[SOGGA] body-centered cubic vanadium, Pb at a substitutional site (Pb_V), 1 out of 54: near-Fermi-level density of states (DOS, window half-width ≈ 0.4 eV) = 1.509 states/eV per atom
[GGA-PBEsol] orthorhombic Y5Rh2Au in #69, neutral Au antisite on the Y site (AuY) (4-fold site), 32-atom host supercell: near-Fermi-level density of states (DOS, window half-width ≈ 0.4 eV) = 0.838 states/eV per atom
[vdW-DF-C09] rhombohedral Ba3Mn2CoO9 in #160, neutral O vacancy defect (VO) (site 1 of 3), 30-atom host supercell: near-Fermi-level density of states (DOS, window half-width ≈ 0.4 eV) = 0.320 states/eV per atom, total spin magnetic moment of the cell = 0.002 μB, highest spin moment of any atom = 2.437 μB
[HSEsol] Cu10Sn3 in P63/m, Ag substituting for Cu (site 2 of 4), 1 in 20: near-Fermi-level density of states (DOS, window half-width ≈ 0.4 eV) = 0.174 states/eV per atom
[r2SCAN-L] orthorhombic CaLa5Au6 in #71: near-Fermi-level density of states (DOS, window half-width ≈ 0.4 eV) = 0.866 states/eV per atom
[HSE] orthorhombic WIr2Rh in #38, neutral W vacancy defect (VW) (site 1 of 2), 32-atom host supercell: near-Fermi-level density of states (DOS, window half-width ≈ 0.4 eV) = 0.419 states/eV per atom
[r²SCAN] tetragonal Zr5Ru in #123, substitutional Hf on the Zr site (HfZr) (site 3 of 3), 1 out of 20: near-Fermi-level density of states (DOS, window half-width ≈ 0.4 eV) = 1.061 states/eV per atom
[HSE] monoclinic YScHf2P4 in #10, neutral N interstitial defect (N_i), 32-atom host supercell: near-Fermi-level density of states (DOS, window half-width ≈ 0.4 eV) = 0.254 states/eV per atom
[LDA] orthorhombic NbIr in #51 (remark: doubtful: the average over energy may be far from the value at the Fermi level itself, and can even change the other way): near-Fermi-level density of states (DOS, window half-width ≈ 0.4 eV) = 0.865 states/eV per atom
[LDA] tetragonal CoInSn in #127: near-Fermi-level density of states (DOS, window half-width ≈ 0.4 eV) = 0.695 states/eV per atom
[r²SCAN] ZrTiAs2Te2 in Imm2: near-Fermi-level density of states (DOS, window half-width ≈ 0.4 eV) = 0.215 states/eV per atom
[HSE] hexagonal ScMn6Ge6 in #191: near-Fermi-level density of states (DOS, window half-width ≈ 0.4 eV) = 0.441 states/eV per atom, spin polarization near the Fermi level = -39.14 %, highest spin moment of any atom = 3.365 μB [measured: ordered moment = 1.94 μB (for Mn, 300 K, neutron powder diffraction)]
[HSE] trigonal Nb2W2Mo3C7 in #156, substitutional Ag on the Mo site (AgMo) (site 2 of 3), x_Ag = 11.1%: near-Fermi-level density of states (DOS, window half-width ≈ 0.4 eV) = 0.263 states/eV per atom
[GGA-PBEsol] triclinic MnFe5Pt2Ni8 in #1: near-Fermi-level density of states (DOS, window half-width ≈ 0.4 eV) = 0.936 states/eV per atom, spin polarization near the Fermi level = -24.68 %, highest spin moment of any atom = 3.068 μB, ΔE_mix vs. C2/m Fe3PtNi4 and C2/m Mn3PtNi4 = -2.259 meV atom⁻¹
[HSE] hexagonal Ru2B3 in #194, substitutional Fe on the Ru site (FeRu), 1 out of 16: near-Fermi-level density of states (DOS, window half-width ≈ 0.4 eV) = 0.156 states/eV per atom
[GGA-PBEsol] orthorhombic Ti2Si3 in #69, substitutional Sb on the Si site (SbSi) (site 1 of 2), 1 out of 18: near-Fermi-level density of states (DOS, window half-width ≈ 0.4 eV) = 0.387 states/eV per atom
[r2SCAN+rVV10] ZrNbCN in Pmm2, O substituting for N (next to 4 Nb and 2 Zr), 1 in 8: near-Fermi-level density of states (DOS, window half-width ≈ 0.4 eV) = 0.276 states/eV per atom
[r2SCAN+SOC] rhombohedral Ti4MoC5 in #166, substitutional Si on the C site (SiC) (site 1 of 3), 1 out of 20: near-Fermi-level density of states (DOS, window half-width ≈ 0.4 eV) = 0.266 states/eV per atom
[BEEF-vdW] Fe5CoGe6 in P2/m, Sn substituting for Ge (next to 2 Co and 4 Fe), 1 in 12: near-Fermi-level density of states (DOS, window half-width ≈ 0.4 eV) = 0.867 states/eV per atom, spin polarization near the Fermi level = -38.83 %
[r2SCAN+SOC] V6PtGa in Pm-3, Zn substituting for Ga, 1 in 4: near-Fermi-level density of states (DOS, window half-width ≈ 0.4 eV) = 1.093 states/eV per atom
[rVV10] triclinic WTiMo2Se7S in #1, dopants close together: near-Fermi-level density of states (DOS, window half-width ≈ 0.4 eV) = 0.408 states/eV per atom, pair association energy (negative favors association) = 0.031 eV
[r²SCAN] hexagonal palladium silicide, substitutional Re on the Si site (ReSi) (site 2 of 2), x_Re = 16.7%: near-Fermi-level density of states (DOS, window half-width ≈ 0.4 eV) = 0.379 states/eV per atom
[HSE] orthorhombic Pt5Al in #65: near-Fermi-level density of states (DOS, window half-width ≈ 0.4 eV) = 0.548 states/eV per atom
[r2SCAN+SOC] L12 AuCu3 in Pm-3m, Be substituting for Cu, 1 in 24 (remark: doubtful): near-Fermi-level density of states (DOS, window half-width ≈ 0.4 eV) = 0.292 states/eV per atom
[GGA-PBEsol] tetragonal Ti5S4 in #87, substitutional N on the S site (NS), 1 out of 12: near-Fermi-level density of states (DOS, window half-width ≈ 0.4 eV) = 0.734 states/eV per atom
[LDA] trigonal ordered Sn0.25Si0.75 in #156, substitutional Sb on the Si site (SbSi) (site 3 of 9), 1 out of 27: near-Fermi-level density of states (DOS, window half-width ≈ 0.4 eV) = 0.188 states/eV per atom
[r²SCAN] tetragonal HfTiCrIr in #139 (remark: doubtful): near-Fermi-level density of states (DOS, window half-width ≈ 0.4 eV) = 0.547 states/eV per atom, spin polarization near the Fermi level = -63.82 %, GH = 84.34 GPa, E_Hill = 217.3 GPa, highest spin moment of any atom = 1.800 μB, ΔE_mix vs. P4/mmm Hf2CrIr and P4/mmm Ti2CrIr = 10.25 meV atom⁻¹
[HSE12s] orthorhombic Ca2Pt3PdSi4 in #21, neutral Si self-interstitial (Si_i), 30-atom host supercell: near-Fermi-level density of states (DOS, window half-width ≈ 0.4 eV) = 0.300 states/eV per atom
[mBEEF] Fe4Pt5Ni4 in P-1: near-Fermi-level density of states (DOS, window half-width ≈ 0.4 eV) = 0.645 states/eV per atom, spin polarization near the Fermi level = -53.11 %, highest spin moment of any atom = 3.301 μB
[LDA] tetragonal TiNbCu in #129: near-Fermi-level density of states (DOS, window half-width ≈ 0.4 eV) = 0.882 states/eV per atom
[GGA-PBEsol] trigonal ordered Ta0.5Nb0.5W2 in #164: near-Fermi-level density of states (DOS, window half-width ≈ 0.4 eV) = 0.479 states/eV per atom
[r2SCAN+SOC] hexagonal Hf5TiN6 in #187, substitutional Bi on the Hf site (BiHf) (site 3 of 3), 1 out of 20: near-Fermi-level density of states (DOS, window half-width ≈ 0.4 eV) = 0.252 states/eV per atom